1. hexagonal perovskite barium nickelate: HSE06 volume 13.2 Å³/atom; vs experiment: volume 13.20 Å³/atom (diffraction)
2. Ti4Si3Ge (P2/m), +3% uniaxial strain along [100]: r2SCAN+rVV10 density of states within about 0.2 eV of the Fermi level 0.542 states/eV per atom
3. MgVH6 (R-3m, #166): PBEsol density of states within about 0.2 eV of the Fermi level 0.298 states/eV per atom, spin polarisation near the Fermi level 3.79 %, largest spin moment on one atom 0.167 μB
4. Fe3CoPd2 (C2/m, #12): r²SCAN net magnetic moment 1.95 μB/atom
5. MoW5Ir4Ni2 (Cm, #8): r²SCAN lattice constant a 26.71 Å, lattice constant b 2.754 Å, lattice constant c 4.783 Å, density 18.24 g/cm³, mean distance to the nearest neighbour 2.683 Å, β of the conventional cell 100.3 °
6. Ba3Mg3In2Ga (P-62m, #189), +1% biaxial strain in the (11-20) plane: HSE06 volume 33.3 Å³/atom
7. EuFe5 (P6/mmm, #191): PBEsol volume 13.7 Å³/atom
8. In2Ti2O7 (C2/m, #12): PBEsol formation energy -2.45 eV/atom
9. ordered Sr0.5Ca0.5Se2 (P4/nbm, #125), on the lattice of SrCaTe4: HSE12s reflectance at 589 nm 18.88 %, refractive index at 589 nm 2.537, extinction coefficient at 589 nm 0.001, refractive index at 193 nm 2.133, extinction coefficient at 193 nm 2.197
10. ilmenite cadmium titanate: MACE-MPA-0 (machine-learned potential) formation energy -2.42 eV/atom; vs experiment: formation enthalpy -1231 kJ/mol, or -2.551 eV/atom (298 K, Barin's thermochemical tables)
11. MnCu4S5 (I-4, #82), -1% biaxial strain in the (001) plane: BEEF-vdW density of states within about 0.2 eV of the Fermi level 0.494 states/eV per atom, spin polarisation near the Fermi level 32.57 %, largest spin moment on one atom 1.810 μB
12. CHBr3 (P63, #173), at 8 GPa: LDA volume 16.7 Å³/atom
13. FeNi3 (P4/mmm, #123): r²SCAN (remark: not the ground state; doubtful) volume 10.8 Å³/atom; vs experiment: FeNi3 (Pm-3m): volume 11.14 Å³/atom (diffraction)
14. ordered TlBr0.8I0.2 (C2/m, #12), +3% biaxial strain in the (001) plane: GW (G0W0 from PBEsol) calculated band gap 2.90 eV
15. AuSnSb (P4/nmm, #129): optPBE-vdW (remark: doubtful) density of states within about 0.4 eV of the Fermi level 0.379 states/eV per atom, energy relative to the F-43m order 12.53 meV/atom
16. C2H6Zn (P21/c, #14): GW (G0W0 from HSE06) calculated smallest direct gap 7.251 eV
17. CdPb3SSe3 (Amm2, #38), Pm order: M06 onset of strong absorption (10 per μm) 2.496 eV, reflectance at 589 nm 36.89 %, refractive index at 589 nm 4.087, extinction coefficient at 589 nm 0.155, refractive index at 193 nm 0.883, extinction coefficient at 193 nm 2.042
18. FePt2B (Pnma, #62): PBEsol density of states within about 0.4 eV of the Fermi level 0.691 states/eV per atom, spin polarisation near the Fermi level -47.12 %, largest spin moment on one atom 2.588 μB
19. Zn2Si2PSb2As (C2), +4.5% biaxial strain in the (001) plane: r2SCANh calculated smallest direct gap 0.763 eV
20. Fe3Cu4 (R3, #146), +4.5% biaxial strain in the (10-10) plane: PBEsol net magnetic moment 1.06 μB/atom
21. PbGe3C (Imm2, #44): r²SCAN volume 19.6 Å³/atom
22. CrRu3 (Pm-3m, #221), +2.4% uniaxial strain along [001]: PBEsol calculated band gap 0.00 eV
23. MnCo2Zn (R-3m): MACE-MPA-0 (machine-learned potential) (remark: not the ground state) elastic Debye temperature 421.2 K
24. NbW2S3Te3 (Cm, #8), +2.4% biaxial strain in the (100) plane, other dimensions held: HSE06+D3(BJ) calculated band gap 0.00 eV
25. FeNiHf2O6 (R3, #146): SevenNet-0 (machine-learned potential) bulk modulus 125 GPa
26. Zn5CdS2Se4 (P1, #1): r²SCAN hole mass (harmonic mean over directions) 0.315 m_e
27. MgLa2Zn3 (P4/mmm): SevenNet-0 (machine-learned potential) volume 23.6 Å³/atom
28. SrZrSb (I4/mmm, #139): SevenNet-l3i5 (machine-learned potential) formation energy -0.66 eV/atom
29. ZrSn2SSe5 (P3m1, #156): rev-vdW-DF2 volume 25.5 Å³/atom
30. GeSe (germanium selenide) (P63/mmc, #194), +1.2% biaxial strain in the (10-10) plane: OFR2 volume 22.0 Å³/atom; vs experiment: unstrained GeSe (Pnma): volume 22.57 Å³/atom (diffraction)
31. Rb2TaBr6 (Fm-3m, #225): SCAN density of states within about 0.2 eV of the Fermi level 1.035 states/eV per atom
32. C2H4N2S2 (P21/c): r2SCAN+D3(BJ) (remark: doubtful) hole mass (harmonic mean over directions) 1.734 m_e